DFT results

- TiVO4 (P-421m), (100) face, 9.1 Å film: PET-OMat-S (machine-learned potential) specific surface energy 0.69 J/m²
- CrF2 (chromium difluoride) (P21/c), (010) face, 4.6 Å film: HSE06 ionisation energy 6.49 eV
- corundum-type indium sesquioxide, (0001) face, 12.3 Å film: r²SCAN+rVV10 ionisation energy 6.55 eV [observed: In2O3 (Ia-3): ionisation energy 8.15 eV]
- Ba2AlTaO6 (barium aluminum tantalate) (P4/mmm): GGA-PBE calculated largest gap near E_F 1.003 eV, calculated HOMO-LUMO gap 1.003 eV
- CoNiGeSi (P21): MACE-MPA-0 (machine-learned potential) Voigt–Reuss–Hill shear modulus 72.09 GPa, Young's modulus (Voigt–Reuss–Hill average) 191.3 GPa, ν_VRH 0.327, polycrystalline P-wave velocity 6.025 km s⁻¹, shear sound speed (polycrystalline) 3.055 km s⁻¹, θ_D from elastic constants 448.6 K
- LiBeIrCu (F-43m), (110) face, 7.8 Å film: r²SCAN N(E) within ~0.2 eV of E_F 0.270 states/eV per atom
- CuAl3 (C2/m), (010) face, 5.6 Å film: GGA-PBEsol E_vac − E_F 4.42 eV
- W2GeSi3 (Cmmm): PET-OMAD-S (machine-learned potential) volume 13.8 A^3/atom
- ZrSnSi2O8 (Immm): GGA-PBE volume 10.4 A^3/atom
- zincblende gallium(III) antimonide, (110) face, 13.0 Å film: HSE06@PBE calculated E_g (direct) 1.286 eV [observed: bulk GaSb (zincblende, F-43m): band gap 0.81 eV (4 K)]
- MnNiP (P-62m), Cu substitutional on Ni (Cu_Ni), 16.7% Cu: LDA (remark: doubtful: the average over energy may be far from the value at the Fermi level itself, and can even change the other way) spin polarisation of the electronic states near the Fermi level -42.57 %
- Hg3S2Te (P3m1): HSE06 calculated HOMO-LUMO gap 0.164 eV
- Ge5SiN8 (Pm), Ga substitutional on Ge (Ga_Ge) (site 1 of 5), 1 in 10: B3LYP calculated HOMO-LUMO gap 0.000 eV
- Zn5S4Se (Imm2), (100) face, 3.8 Å film: r²SCAN average nearest-neighbor distance ⟨d_NN⟩ 2.259 Å, geometric slab thickness excluding atomic radii 2.731 Å, minimum interatomic distance 2.243 Å
- ZrGeTe4 (Cmc21), (110) face, 7.7 Å film: r²SCAN ionisation energy 4.87 eV
- W3MoSe5Te3 (P3m1), neutral Te vacancy (site 1 of 3), 36-atom cell, from the pure elements: optB88-vdW energy of formation 1.90 eV
- BiSb3Te6 (Pm): HSE06 calculated band gap 0.27 eV [observed: BiSb3Te6 (alloy, R-3m): band gap 0.17 eV (FTIR absorption edge)]
- BiSbTe3, In substitutional on Bi (In_Bi) in a sheet, 1 in 4: SevenNet-l3i5 (machine-learned potential) substitution energy E_sub -0.09 eV
- C (carbon) (Fd-3m), (110) face, 8.8 Å film, hydrogen-capped: HSE06@PBE calculated band gap 2.83 eV [observed: bulk C (diamond, Fd-3m): band gap 5.5 eV]
- MgAg2, thin film exposing the (001) face, about 10 Å thick ({0001} on the underlying hexagonal axes): GGA-PBE E_vac − E_F 4.19 eV
- Mn2CoNi (P4/mmm), (110) face, 4.0 Å film: GGA-PBEsol (remark: doubtful) magnetic moment 2.23 μB per atom
- ScGa3O6 (Cm), neutral vacancy on the O sublattice (V_O) (next to 1 Ga and 2 Sc), 30-atom cell: GGA-PBEsol calculated largest gap near E_F 2.147 eV, calculated HOMO-LUMO gap 2.147 eV
- MgSc2S4 (Fd-3m): MACE-MPA-0 (machine-learned potential) volume 22.0 A^3/atom [observed: volume 21.43 Å³/atom (diffraction)]
- KAlF4 (potassium aluminum tetrafluoride), thin film exposing the (100) face, about 7 Å thick (on the ordered crystal's own axes), with Cl for the outermost F: r²SCAN E_vac − E_CBM 2.09 eV
- Ta4CN (P-3m1), Mo substituting for Ta (next to 3 C), 1 in 16: r²SCAN (remark: doubtful: it includes the strain energy of another functional's geometry) substitution energy E_sub 1.00 eV
- PbSnSSe (R3m), (11-20) face, 4.2 Å film: r²SCAN ionisation energy 4.88 eV
- TiAl2 (I41/amd), (001) face, 6.0 Å film: GGA-PBEsol specific surface energy 1.75 J/m²
- HfZrS4 (C2/m), 2D slab, 3 layers: PBE0@PBE calculated band gap 2.60 eV
- 1T-VTe2 (P-3m1), sheet, 3 layers: GGA-PBE N(E) within ~0.2 eV of E_F 0.655 states/eV per atom, spin polarisation of the electronic states near the Fermi level -2.69 %, largest on-site spin moment 0.687 μ_B
- In3AlP4 (P3m1), (11-20) face, 8.1 Å film: RPBE (remark: doubtful: it includes the strain energy of another functional's geometry) specific surface energy 0.47 J/m²
- Au2In3Sn (R3m), neutral vacancy on the Au sublattice (V_Au) (next to 7 In and 1 Sn), 24-atom cell: GGA-PBEsol average outward movement of the atoms coordinating the defect site -0.135 Å, maximum displacement of a host atom from its unrelaxed position 0.178 Å
- WMoSi4 (Cmmm), (100) face, 9.0 Å film: GGA-PBE E_vac − E_F 4.26 eV